formula; space group; case; theory; remark; computed band gap [eV]; measured
AlGa2BP4; Pm, #6; -4.5% isotropic strain within the (001) plane; RPBE+D3; doubtful: so small a gap may close between the k-points; 0.05; -
ordered Hf0.5Zr0.5S1.5Se0.5; -; 2D form; HSE06 hybrid DFT; -; 1.40; -
cubic double perovskite TaBiBa2O6; -; -1.5% [001] uniaxial strain; HSE06@PBE; -; 3.80; TaBiBa2O6 (R-3): band gap 3.2 eV (film, 40 nm, optical absorption)
In2AlSb3 (indium aluminum antimonide); I-4m2, #119; +1% isotropic strain within the (001) plane; r2SCAN meta-GGA; -; 0.57; -